Simulation summary

Q: What does PBE give for tetragonal SbTe4 (P4/mcc) (biaxially strained by -1.5% in the (001) plane)?
A: The mean atomic volume is 33.1 Å3/atom.

Task: estimate the PET-OMAD-S+D3(BJ) (machine-learned potential) result for tetragonal Cs2PbSnCl6 (P4/m) (uniaxially strained by -2% along [110]).
Answer: mean atomic volume 32.0 Å3/atom

Task: estimate the EAM (force field) result for orthorhombic TiCoNi2Al2 (Amm2) (under an applied pressure of 8 GPa).
Answer: mean atomic volume 12.8 Å3/atom

Q: What does revPBE+D3 give for trigonal InAl2Bi3 (P3m1)?
A: The mean atomic volume is 34.8 Å3/atom.

Task: estimate the LDA result for Mo2SeTe3 (P3m1).
Answer: mean atomic volume 23.0 Å3/atom

Q: What does MEAM (force field) give for hexagonal CoCu (P-6m2) (biaxially strained by +1.5% in the (10-10) plane)?
A: The mean atomic volume is 11.8 Å3/atom.

Task: estimate the PET-OMat-S (machine-learned potential) result for triclinic SnC8Si (P1) (P1 atomic arrangement with 60% mixed pairs).
Answer: mean atomic volume 8.3 Å3/atom

Task: estimate the PBE result for tetragonal Ni2InBi (P4mm) (under an applied pressure of 16 GPa).
Answer: mean atomic volume 16.3 Å3/atom

Task: estimate the GFN1-xTB (tight binding) result for SiSn (Amm2) (remark: doubtful: it relaxed to a cell whose proportions differ from the given one's by over 8%).
Answer: mean atomic volume 18.9 Å3/atom

Q: What does PBEsol give for monoclinic Nb3CoNi4Si4 (Pm)?
A: The mean atomic volume is 12.7 Å3/atom.

Q: What does r2SCAN give for alpha-zirconium (P63/mmc) (biaxially strained by +1.5% in the (10-10) plane)?
A: The mean atomic volume is 23.9 Å3/atom.
Experimentally, unstrained Zr (P63/mmc) has a volume of 23.28 Å³/atom (diffraction).

Task: estimate the GFN1-xTB (tight binding) result for rhombohedral ZrSnSi8C10 (R3m).
Answer: mean atomic volume 12.0 Å3/atom

Q: What does PBEsol give for hexagonal GaGeN2 (P63/mmc)?
A: The mean atomic volume is 11.8 Å3/atom.

Q: What does PBE give for tetragonal KLaSn2O6 (P4/mmm) (biaxially strained by +1% in the (001) plane)?
A: The mean atomic volume is 14.1 Å3/atom.

Task: estimate the PBE+rVV10L result for cubic RbVF3 (Pm-3m).
Answer: mean atomic volume 14.8 Å3/atom
In experiments on RbVF3 (Pm-3m), the volume is 14.63 Å³/atom (diffraction).

Q: What does PET-OMAD-S (machine-learned potential) give for rhombohedral ZrVC2 (R-3m) (uniaxially strained by -3.6% along [11-20])?
A: The mean atomic volume is 10.4 Å3/atom.

Q: What does PBEsol give for Na2Mg2SiSe (Pmm2)?
A: The mean atomic volume is 26.7 Å3/atom.

Q: What does PBEsol give for InAlN2 (Pna21)?
A: The mean atomic volume is 12.7 Å3/atom.

Task: estimate the PET-OMat-S (machine-learned potential) result for orthorhombic Ba2ZrTiO6 (Amm2) (biaxially strained by -1.5% in the (001) plane).
Answer: mean atomic volume 14.2 Å3/atom

Task: estimate the GFN1-xTB (tight binding) result for monoclinic SiGe (Pm).
Answer: mean atomic volume 23.1 Å3/atom

Task: estimate the LDA result for monoclinic CdIn2Se2Te2 (C2) (uniaxially strained by +3% along [100]).
Answer: mean atomic volume 30.7 Å3/atom

Task: estimate the PBE result for MAX-phase chromium aluminum carbide.
Answer: mean atomic volume 11.1 Å3/atom

Task: estimate the PET-OMAD-S (machine-learned potential) result for orthorhombic zinc silicon nitride (uniaxially strained by +3% along [010]).
Answer: mean atomic volume 10.4 Å3/atom

Task: estimate the PBE result for tetragonal Ba2SrTi3O9 (P4/mmm) (uniaxially strained by +0.5% along [001]).
Answer: mean atomic volume 12.8 Å3/atom